With GGA-PBEsol, we obtain for Si5CSn4 (R3m) (at 1.5 GPa) a density of states N(E) averaged over approximately EF ± 0.2 eV of 0.104 states/eV per atom.

Calculations on Rb3NbO8 (I-42m) (in the unit cell of K3NbO8) with r²SCAN (remark: without LO-TO splitting) yield a highest Γ-point phonon frequency of 924 cm-1. In experiments on unstrained Rb3NbO8 (I-42m), the highest zone-centre phonon is 838 cm⁻¹ (powder, Raman).

Calculations on MgZr2ScRu2 (I4/mmm) with TPSS yield a density of states N(E) averaged over approximately EF ± 0.4 eV of 0.627 states/eV per atom.

Calculations on CuGe2As3 (Cc) with SOGGA yield a volume per atom of 21.6 Å3/atom.